Calculated properties

In$_{2}$GaTe$_{2}$Se (P-3m1, No. 164), (11-20) in-plane biaxial strain of -1.5% by PBEsol -> EPC constant λ 0.722, electron MFP at 300 K 5.409 nm
Sc2ZrN3 (Immm), -1% uniaxial strain along [010] by SevenNet-l3i5 (machine-learned potential) -> elastic strain energy 1.445 meV per atom, σ (uniaxial, tension positive) -4.009 GPa
SnPb3C2Ge2 (Pmm2) by PBEsol -> volume per atom 23.9 Å³/atom
Ag$_{2}$Sn (Cmcm, No. 63) by BEEF-vdW -> DOS near E$_{F}$ (about ±0.4 eV) 0.348 states/eV per atom
In$_{5}$N$_{2}$PSb$_{2}$ (Cm, No. 8) by PBEsol -> volume per atom 23.5 Å³/atom
LaCo$_{2}$Ge$_{2}$ (I4/mmm, No. 139) by PBEsol -> volume per atom 16.5 Å³/atom
Ru$_{3}$Rh$_{2}$Al$_{5}$ (P2/m, No. 10) by r2SCAN -> D$_{calc}$ 8.091 g/cm^3, average nearest-neighbour interatomic distance 2.569 angstrom, cell length a 6.664 angstrom, unit cell dimension b 2.975 angstrom, cell length c 6.667 angstrom, β angle of the conventional unit cell 90.06 deg
La$_{3}$Y$_{3}$Al$_{2}$C$_{2}$ (Fmmm, No. 69) by SCAN+rVV10 (remark: doubtful: it includes the strain energy of another functional's geometry) -> E$_{mix}$ (ref. Y$_{3}$AlC and La$_{3}$AlC, both Pm-3m) 39.54 meV per atom
BaSr3Cd4In4 (Pm) by r2SCAN -> volume per atom 30.2 Å³/atom
CdN6 (C2), -2.4% uniaxial strain along [100] by r2SCAN+SOC -> elastic strain energy 0.797 meV per atom, σ (uniaxial, tension positive) -0.720 GPa
ordered In$_{0.8}$Al$_{0.2}$As$_{0.8}$Sb$_{0.2}$ (R3m, No. 160) by B1WC -> computed band-gap energy 0.39 eV
VFe$_{3}$ (Pm-3m, No. 221), uniaxial strain ∥ [111]: +1% by LDA (remark: doubtful) -> DOS near E$_{F}$ (about ±0.2 eV) 1.267 states/eV per atom, average Fermi velocity 2.882 10⁵ m/s, spin polarization near the Fermi level -25.11 %, maximum spin magnetic moment on a single atom 1.404 Bohr magnetons
IrPdIn (C2/m) by SG4 -> formation energy per atom -0.12 eV/atom
Cu$_{2}$RuBr$_{6}$ (R-3, No. 148) by TM -> maximum spin magnetic moment on a single atom 0.670 Bohr magnetons
LiZrAsO5 (C2/c) by AM05 -> formation energy per atom -2.18 eV/atom
ZnPd$_{5}$As (P4/mmm, No. 123) by PBEsol -> DOS near E$_{F}$ (about ±0.2 eV) 0.430 states/eV per atom, G$_{VRH}$ 61.32 GPa, E$_{VRH}$ 164.8 GPa, C$_{11}$ 235.8 GPa, C$_{12}$ 143.7 GPa, C$_{13}$ 149.2 GPa
ScPdNi$_{4}$ (F-43m, No. 216), uniaxial strain ∥ [110]: +3% by PBEsol (remark: without LO-TO splitting) -> top zone-centre optical mode 372 cm-1
In$_{2}$O$_{3}$ (R3m, No. 160) by RPA@r2SCAN -> formation energy per atom -1.76 eV/atom; vs lab value: In2O3 (cubic, Ia-3): formation enthalpy -925.79 kJ/mol (298.15 K)
BaMn$_{2}$PAs (I4mm, No. 107) by SevenNet-0 (machine-learned potential) -> lowest zone-center optical phonon frequency (negative if imaginary) 75.35 cm-1
ordered Ba$_{0.5}$Ca$_{0.5}$MgAu$_{2}$Sn (C222, No. 21) by PET-MAD-S 1.6 (machine-learned potential) -> transverse elastic wave velocity in the polycrystal 1.515 km/s, Debye temperature from elastic constants 175.5 K
SiO$_{2}$ (C222$_{1}$, No. 20) by r2SCAN+D3(BJ) (remark: without LO-TO splitting) -> top zone-centre optical mode 1262 cm-1; vs lab value: SiO2 (rutile (stishovite), P42/mnm): highest zone-centre phonon 967 cm⁻¹ (Raman scattering)
CaAl$_{2}$PtPb (Fmm2, No. 42) by rev-vdW-DF2 -> volume per atom 22.4 Å³/atom
NbS$_{2}$ (Cm, No. 8) by rVV10 -> computed band-gap energy 0.00 eV; vs lab value: NbS2 (phase not stated): band gap 0 eV (a metal, no gap)
SrHfSe3 (P-1) by HSE06 -> lowest zone-center optical phonon frequency (negative if imaginary) 30.76 cm-1
ordered LiBa$_{0.5}$Ca$_{0.5}$As (P-3m1, No. 164) by HSE06 -> computed minimum direct band gap 1.599 eV
InGa$_{2}$Se$_{2}$ (R3m, No. 160) by PET-OMat-S (machine-learned potential) -> lowest zone-center optical phonon frequency (negative if imaginary) 57.34 cm-1
ordered Cd$_{0.375}$Hg$_{0.25}$Zn$_{0.375}$S (P3m1, No. 156), (0001) in-plane biaxial strain of -2% by PET-MAD-S 1.6+D3(BJ) (machine-learned potential) -> lowest zone-center optical phonon frequency (negative if imaginary) 12.79 cm-1
Au$_{2}$AgIn$_{2}$Sn (P-4m2, No. 115), (001) in-plane biaxial strain of -2.25% by LDA -> DOS near E$_{F}$ (about ±0.2 eV) 0.330 states/eV per atom
Ti$_{2}$CO (R3m, No. 160) by RPA@r2SCAN -> formation energy per atom -1.82 eV/atom
Zr$_{2}$GaN (R-3m, No. 166), in the Ti$_{2}$GaN lattice by HSE06 -> DOS near E$_{F}$ (about ±0.2 eV) 0.233 states/eV per atom, average Fermi velocity 6.084 10⁵ m/s
V2ZnN (R-3m) by r2SCAN -> (ρλ)_ab 12.64 10⁻¹⁶ Ω m², bulk resistivity × MFP, c direction 9.669 10⁻¹⁶ Ω m²
InGeS$_{3}$ (P-31m, No. 162) by DD-RSH-CAM -> computed minimum direct band gap 2.989 eV